Computed values

crystal, symmetry, case, measured, method, remark, mean atomic volume [Å3/atom]
TaHf2S2Se4, "Cm, no. 8", -, -, HSE06+D3(BJ), -, 21.5
NbPdSi, Pnma, -1% biaxial strain in the (001) plane, -, PBEsol, -, 14.7
yttrium disulfide, "P4_2/mnm, no. 136", -, -, r2SCAN, -, 27.5
monoclinic wolframite-type copper(II) tungstate, "P2/c, no. 13", -, CuWO4 (P-1): volume 11.02 Å³/atom (diffraction), HSE12, not the ground state, 10.9
Au5AgSb (gold silver antimonide), "P4/mmm, no. 123", -4.5% biaxial strain parallel to (100), -, r2SCAN, -, 19.2
Mn-Ir-Zn compound MnIrZn4, "Immm, no. 71", -, -, r2SCAN, not the ground state, 13.7
Pd-Au-Cu-Sn compound Pd6AuCu2Sn3, "Pmmm, no. 47", -0.75% biaxial strain parallel to (010), -, HSE06, -, 15.8
Na3InCl6 (sodium indium chloride), "R3, no. 146", -, -, LDA, -, 23.3
Cu6In2BiSb (copper indium bismuth antimonide), "P-6m2, no. 187", -, -, PBEsol, -, 17.6
B5PN2Sb2, Imm2, -, -, mBEEF, -, 11.4
Cu2ZnVS4, I-42m, -, -, r2SCAN, -, 18.4
TiNbMo2O6 (titanium niobium molybdenum oxide), "R3, no. 146", -, -, r2SCAN, -, 11.1
C4H12Sb10S8, "P-1, no. 2", at 2 GPa, -, r2SCAN+rVV10, -, 18.2
Ti3Ni4Ge4, Immm, at 6 GPa, -, r2SCAN, -, 13.3
Hf3SSe2Te3, "P3m1, no. 156", +0.8% biaxial strain parallel to (0001), -, rev-vdW-DF2, -, 27.1
plutonium, "Fddd, no. 70", +1.2% biaxial strain parallel to (010), unstrained Pu (P21/m): volume 20.04 Å³/atom (diffraction), HISS, doubtful: it relaxed to a cell whose proportions differ from the given one's by over 8%, 17.4
stannite Ag2ZnSiSe4, I-42m, -1.5% biaxial strain in the (001) plane, -, r2SCAN, -, 23.8
hexagonal dichromium nitride, -, at 12 GPa, Cr2N (P-31m) at ambient pressure: volume 9.97 Å³/atom (diffraction), SevenNet-l3i5 (machine-learned potential), -, 9.4
In3Al3P4As2, "P3m1, no. 156", +2% biaxial strain parallel to (0001), -, HSE06, -, 24.5
C7H6N4S, P-1, -, "volume 11.13 Å³/atom (100 K, diffraction)", r2SCAN+D3(BJ), -, 10.6
bismuth phosphide, "P2_1/m, no. 11", at 0.5 GPa, -, MACE-MPA-0 (machine-learned potential), doubtful, 26.9
Hf2Si2CGe3, "Cmm2, no. 35", -, -, SOGGA, -, 17.9
MgLa3O (magnesium lanthanum oxide), "Pm-3m, no. 221", at 0.5 GPa, -, PET-OMAD-S (machine-learned potential), -, 26.2
InGa5P2Sb4, P3m1, +0.75% biaxial strain in the (0001) plane, -, PET-MAD-S 1.6+D3(BJ) (machine-learned potential), -, 26.7
C12H12Cl4AuN2, "P-1, no. 2", at 0.5 GPa, -, rVV10, -, 11.4
Ru5RhPt2, P3m1, -, -, PBEsol, -, 13.8
Mg2SnSe4, Fd-3m, -, -, HSE06, -, 24.6
In-Cd-Bi compound In3CdBi, "P2_1/m, no. 11", -, -, BEEF-vdW, -, 29.4
Hf-Ir compound Hf3Ir, "Pm-3n, no. 223", -, -, r2SCAN, -, 19.0
MgBi2O4 (magnesium bismuth oxide), "C2/m, no. 12", at 1.5 GPa, -, r2SCAN, -, 14.1
Ti-Pb compound Ti5Pb, "Cmmm, no. 65", -, -, MACE-MPA-0 (machine-learned potential), doubtful: it relaxed to a cell whose proportions differ from the given one's by over 8%, 18.3
Pt-Au-Ni-Ga compound PtAuNiGa, "P4/nmm, no. 129", -, -, MACE-MPA-0 (machine-learned potential), -, 14.7